First-principles data

* pyrite-type SnO₂: rigid-ion Morse (force field) bulk modulus 230 GPa; vs measured: bulk modulus 307 GPa (powder, diamond-anvil X-ray diffraction)
* ZrMg₂O₄ (Imma, orthorhombic), +3% uniaxial strain along [010], other dimensions held: rigid-ion Morse (force field) energy relative to the unstrained cell 9.839 meV/atom, uniaxial stress, positive in tension 8.586 GPa
* CoFeSi₄ (P4/mmm, tetragonal): WC (remark: doubtful: it includes the strain energy of another functional's geometry) energy relative to the R-3m order 4.530 meV/atom
* YSc₂N₃ (Immm, orthorhombic): DFT-PBE formation energy -1.8 eV/atom